NaLi4NBr2 (R-3m) | DFT-r2SCAN | volume per atom: 17 Å³/atom
BiSbNb2O8 (P-1) | SevenNet-l3i5+D3(BJ) (machine-learned potential) | volume per atom: 14 Å³/atom
In2Te3 (I41md) | DFT (LDA) | volume per atom: 39 Å³/atom [measured: In2Te3 (F-43m): volume 35.18 Å³/atom (diffraction)]
V8Rh (I4/mmm) | DFT-r2SCAN | volume per atom: 13 Å³/atom
AlGa3TiO8 (Cm) | DFT-r2SCAN | volume per atom: 11 Å³/atom
Hg2PtCu3 (P-3m1) | DFT-r2SCAN | volume per atom: 15 Å³/atom
AgIn2BiS2 (I-4m2) | PET-MAD-S 1.6 (machine-learned potential) | volume per atom: 29 Å³/atom
L12 Pt3Pb | sX-LDA | volume per atom: 17 Å³/atom [measured: volume 16.71 Å³/atom (diffraction)]
TiCoPdGa (I-4m2), at p = 4 GPa | PET-OMat-S (machine-learned potential) | volume per atom: 13 Å³/atom
SrCuAl2Si (C2) | r2SCAN+D3(BJ)-ATM | volume per atom: 19 Å³/atom
BaAuIn3 (I4mm), biaxial ε∥ = -2%, (110) plane | PET-MAD-S 1.6 (machine-learned potential) | volume per atom: 27 Å³/atom
ZrPb2 (P21/m) | DFT-HSE06 | volume per atom: 25 Å³/atom
HfZrMoRh (P4mm), at p = 6 GPa | DFT-HSE06 | volume per atom: 17 Å³/atom
chalcopyrite LiInSe2 | PET-MAD-S 1.6+D3(BJ) (machine-learned potential) | volume per atom: 26 Å³/atom
PtIn (R-3m) | DFT-PBEsol | volume per atom: 17 Å³/atom
LaNiO3 (Imma) | PET-MAD-S 1.6 (machine-learned potential) | volume per atom: 11 Å³/atom [measured: LaNiO3 (R-3c): volume 11.25 Å³/atom (diffraction)]